1. Mg2Ga [P-62c, #190]: DFT (PBEsol) cell length a 7.662 Å, lattice parameter c 6.965 Å, density 3.329 g cm⁻³, ⟨dNN⟩ 2.818 Å, minimum distance from Ga to its nearest neighbors 2.734 Å, longest Ga bond length in the first coordination shell 3.004 Å [experiment: a = 7.794, c = 6.893 Å (hexagonal), density 3.25 g/cm³ (single crystal, X-ray density)]
2. Mn2AlB2 MAB phase [Cmmm], +2.4% biaxial strain in the (100) plane: DFT (PBEsol) density of electronic states g(E) within roughly 0.2 eV on either side of the Fermi level 0.524 states/eV per atom, DOS spin polarization near EF 44.83 %, maximum local spin moment 0.480 Bohr magnetons, energy difference ΔE with respect to the unstrained lattice 11.06 meV atom⁻¹, direction-averaged in-plane stress σip (positive for tension) 8.296 GPa [experiment: unstrained Mn2AlB2 (Cmmm): ordered moment 0.71 μB (for Mn, 1.6 K, neutron powder diffraction)]